Calculated properties

Cd₅NiO₆ (space group C2/m, no. 12) was studied in HISS, where its largest spin moment on one atom equals 1.780 μB.
Within DFT-r2SCAN, MgHfNiPd (space group Cmm2, no. 35) is found to have a volume of 16.4 Å³ per atom.
MgZn₂SSe₂ (space group Cmc2₁, no. 36) was studied in DFT-r2SCAN, where its lowest optical phonon at the zone centre (negative if imaginary) equals 59.98 cm⁻¹.
NbWMo₄ (space group Cmm2, no. 35) was studied in DFT-PBEsol, where its resistivity at 300 K equals 5.9 μΩ cm.
Within GFN1-xTB (tight binding), GaP (space group I4/m) (at 1 GPa) is found to have a volume of 21.4 Å³ per atom. As measured, GaP (F-43m) at ambient pressure has a volume of 20.24 Å³/atom (diffraction).
NaIn₂GaI₄ (space group P2/m, no. 10) was studied in DFT-r2SCAN, where its mean electron effective mass equals 0.29 electron masses.
Ge₃Sn₂C₃ (space group Fmm2, no. 42) was studied in DFT-r2SCAN, where its formation energy equals 0.65 eV per atom.
Ag₂HgSiSeTe₃ (space group Cm, no. 8) was studied in DFT-HSE06 (remark: without LO-TO splitting), where its highest zone-center phonon frequency equals 410 cm⁻¹.
hexagonal GST-147 ([112̄0] axis strained uniaxially by -0.75%) was studied in r2SCAN+rVV10, where its energy relative to the unstrained cell equals 0.357 meV/atom and its uniaxial stress, positive in tension equals -0.479 GPa.
AuGaSTe (space group Cc, no. 9) was studied in MACE-MPA-0+D3(BJ) (machine-learned potential) (remark: without LO-TO splitting), where its highest zone-center phonon frequency equals 351 cm⁻¹.
LaMgPtGe2 (space group I-4m2) (on the lattice of SrMgPtGe2) was studied in SOGGA11, where its density of states within about 0.2 eV of the Fermi level equals 0.295 states/eV per atom.
Within MACE-MPA-0 (machine-learned potential), MgZn2Te3 (space group Cmc21) is found to have a formation energy of -0.63 eV per atom.
Within DFT-PBEsol, ordered Ba₀.₅Sr₀.₅CuSF (space group P4mm, no. 99) (shear strain of +1.2% between the [110] and [001] directions) is found to have a static dielectric constant of 13.5.
ordered Mg₀.₅Cd₀.₅HfO₃ (space group Amm2, no. 38) was studied in HSE06+BSE, where its refractive index at 589 nm with excitons equals 2.185.
WSi₅C₆ (space group C222, no. 21) was studied in BLYP, where its density of states within about 0.4 eV of the Fermi level equals 0.393 states/eV per atom.
TiWZn₄ (space group P4/mmm, no. 123) was studied in DFT-HSE06, where its bulk modulus equals 126 GPa.
Within HSE12s+SOC, Ta₂Nb₂CN (space group P3m1, no. 156) (biaxially strained by -1% in the (112̄0) plane) is found to have a density of states within about 0.2 eV of the Fermi level of 0.311 states/eV per atom, an energy relative to the unstrained cell of 4.951 meV/atom and a mean in-plane stress, positive in tension of -5.956 GPa.
Within DFT-HSE06, Sc₂CuIn (space group P4/mmm, no. 123) is found to have a formation energy of -0.42 eV per atom.
Within r2SCAN+SOC, TiW₆Ga (space group Amm2, no. 38) is found to have a formation energy of 0.03 eV per atom.
Within PET-MAD-S 1.6+D3(BJ) (machine-learned potential), ordered K₀.₇₅Rb₀.₂₅Br (space group Cmmm, no. 65) (remark: without LO-TO splitting) is found to have a highest zone-center phonon frequency of 142 cm⁻¹.
Cd3ZnHgSe3Te2 (space group Cm) was studied in N12, where its energy of mixing from Cd3Zn2Se3Te2 and Cd3Hg2Se3Te2 in the Cm structure equals -0.010 meV/atom.
Within DFT-PBEsol, Li₂BaGeSe₂S₂ (space group Fmm2, no. 42) is found to have a calculated smallest direct gap of 1.615 eV.
Within PET-OMat-S (machine-learned potential), potassium hexachloroplumbate (K₂PbCl₆) (space group P3̄m1, no. 164) is found to have a volume of 33.1 Å³ per atom.
Within DFT-PBEsol, Zn₃InAlSe₅S (space group R3, no. 146) is found to have a mean electron effective mass of 0.14 electron masses.